According to PET-OMat-S (machine-learned potential), Ac₂ZnPb (Fm3̄m) (remark: without LO-TO splitting) has a highest Γ-point phonon frequency of 85 1/cm. At the r²SCAN level, W2MoO9 (P-3m1) (+3% uniaxial strain along [0001], other dimensions held) shows a theoretical direct band gap of 0.780 eV. At the LDA level, ilmenite CdSnO₃ (R3̄) (+2.4% uniaxial deformation along [0001], cell otherwise fixed) shows a me* of 0.15 m_e. At the MS2 level, WZr₇N₈ (P3̄m1) shows a density of electronic states g(E) within roughly 0.4 eV on either side of the Fermi level of 0.437 states/eV per atom. At the PET-OMat-S (machine-learned potential) level, Li₇TaO₆ (R3) (-1.5% strain applied along the [11̄00] axis) shows a strain-induced change in total energy of 0.865 meV/atom and a uniaxial stress (+ tensile, − compressive) of -1.970 GPa. According to MACE-MPA-0 (machine-learned potential), SrCaPb₂S₆ (I4̄2m) has a V/N of 28 Å³ per atom. According to PBEsol+D3(BJ), γ-CuBr (F4̄3m) has a me* of 0.12 m_e. When it is measured, the electron mass is 0.25 m_e (cubic (Td), single crystal). At the PBE+D3(BJ) level, In3GaTe2Se2 (P3m1) (-0.5% uniaxial strain along [1-100]) (remark: doubtful: the gap is so narrow that the bands may be inverted) shows a harmonic mean of the directional hole effective masses of 0.073 m_e. At the MACE-MPA-0+D3(BJ) (machine-learned potential) level, 2H-SnS2 (P-3m1) (remark: without LO-TO splitting) shows a highest Γ-point phonon frequency of 320 1/cm. As measured, SnS2 (P-3m1) has a highest zone-centre phonon of 339 cm⁻¹ (single crystal, room-temperature far-infrared reflectivity). According to GGA-PBEsol, zinc-blende SiGe (+0.8% equibiaxial strain in (001)) (remark: without LO-TO splitting) has a highest Γ-point phonon frequency of 402 1/cm. In experiments on Si0.5Ge0.5 (diamond-type random alloy, Fd-3m), the highest zone-centre phonon is 490 cm⁻¹ (film, 300 K, Raman scattering). At the GGA-PBEsol level, Ga₃AlO₆ (R3) (+1.2% strain applied along the [11̄00] axis) shows a V/N of 9 Å³ per atom. At the LDA level, Ag₂PdSn (P3m1) shows a density of electronic states g(E) within roughly 0.2 eV on either side of the Fermi level of 0.312 states/eV per atom. According to GGA-PBEsol, BaSrBi₆ (P4/mmm) (-3% strain applied along the [100] axis) has a c-axis lattice parameter of 10.31 Å, a mass per unit volume of 9.668 g/cm^3, an average distance from each atom to its closest neighbor of 3.505 Å, a smallest first-neighbour distance of strontium of 3.494 Å, a longest center-to-vertex distance in the Sr coordination polyhedron of 3.588 Å and a mean lateral strain ε_lat of 1.311 %. At the GGA-PBEsol level, LiLaV₂O₇ (I4̄m2) (+2% strain applied along the [110] axis) (remark: doubtful: the gap is so narrow that the bands may be inverted) shows a me* of 0.42 m_e. At the GGA-PBEsol level, L12 TaRh₃ (Pm3̄m) shows an E_f of -0.6 eV/atom. According to GFN1-xTB (tight binding), Ga5AlAs6 (C222) has a V/N of 24 Å³ per atom.